We ran DFT-r2SCAN on Ca2FeNiH6 (Fm-3m) and found that its calculated energy gap is 0.0 eV. We ran DFT-HSE06 on nitryl fluoride (#15) and found that its calculated energy gap is 6.6 eV. We ran DFT-HSE06 on ScAlSe₃ (#160) and found that its calculated energy gap is 2.1 eV. When Al9PbBi2Sb7Te (R3m) is calculated with DFT-r2SCAN, the calculated energy gap is 0.9 eV. When Rh₃AlBi₂ (#193) is calculated with DFT-r2SCAN, the calculated energy gap is 0.0 eV. We ran r²SCAN+rVV10 on Cs₂RbBiTe₃ (#198) and found that its calculated energy gap is 1.7 eV. We ran DFT-r2SCAN on LiSm₃SiTe₃S₄ (#173) (remark: 4f levels left out) and found that its calculated energy gap is 1.4 eV. We ran DFT-HSE06 on kyanite-type Al₂GeO₅ (#2) and found that its calculated energy gap is 6.1 eV. We ran DFT-HSE06 on CdAl₂SiN₄ (#7) and found that its calculated energy gap is 3.7 eV. We ran DFT-HSE06 on LiZrPtGa (#216) and found that its calculated energy gap is 1.8 eV. We ran DFT-HSE06 on TiW2Be2C4 (R-3m) (no spin) and found that its calculated energy gap is 0.0 eV. We ran DFT-HSE06 on Na₁₆Al₈Ta₅Nb₃O₄₀ (#1) and found that its calculated energy gap is 3.9 eV. We ran DFT-r2SCAN on BaAg₇Al (#44) and found that its calculated energy gap is 0.0 eV. Measurements on CaBi2 (Cmcm) find a band gap of 0 eV (a metal, no gap). When CaBi₂ (#63) is calculated with rev-vdW-DF2, the calculated energy gap is 0.0 eV. When NdTe (Fm-3m) is calculated with r²SCAN+rVV10 (remark: 4f levels left out), the calculated energy gap is 0.0 eV. We ran DFT-HSE06 on K2CN2 (C2/m) and found that its calculated energy gap is 4.6 eV. In experiments on ZrN (NaCl type, Fm-3m), the band gap is 0 eV (a metal, no gap). When zirconium(III) nitride (#194) is calculated with DFT-HSE06, the calculated energy gap is 0.0 eV. We ran r²SCAN+rVV10 on MgCd₂Sb₆ (#22) and found that its calculated energy gap is 0.3 eV. We ran DFT-HSE06 on RhPS (#146) and found that its calculated energy gap is 2.3 eV. We ran r²SCAN+rVV10 on Zn₄Sn₂SeS₃Cl₈ (#6) and found that its calculated energy gap is 1.4 eV. When Zr₂InC (#166) is calculated with DFT-r2SCAN, the calculated energy gap is 0.0 eV. We ran DFT-HSE06 on LiAlSiS₄ (#82) and found that its calculated energy gap is 4.5 eV. Measurements on GaSe (P-6m2) find a band gap of 2.03 eV (300 K, quoted from Bube 1960). When γ′-gallium monoselenide (#166) is calculated with DFT-HSE06, the calculated energy gap is 1.7 eV. We ran DFT-HSE06 on Ba₃Bi₄ (#43) and found that its calculated energy gap is 0.5 eV. When CsLiGaF₅ (#15) is calculated with DFT-HSE06, the calculated energy gap is 8.4 eV. When Hf2NbCu (P4/mmm) is calculated with DFT-r2SCAN, the calculated energy gap is 0.0 eV. When Cu₃Co₂RhO₆ (#12) is calculated with r²SCAN+U, the calculated energy gap is 1.2 eV. We ran r²SCAN+rVV10 on Ag2PbSe3 (Cmc21) and found that its calculated energy gap is 0.0 eV. We ran DFT-HSE06 on CePd₆O₈ (#71) and found that its calculated energy gap is 1.0 eV. When Sc₂In₃Al₃S₁₂ (#149) is calculated with DFT-r2SCAN, the calculated energy gap is 2.8 eV. When CuScTe₂ (#156) is calculated with DFT-HSE06, the calculated energy gap is 0.9 eV. When V₃RhN (#221) is calculated with DFT-r2SCAN, the calculated energy gap is 0.0 eV.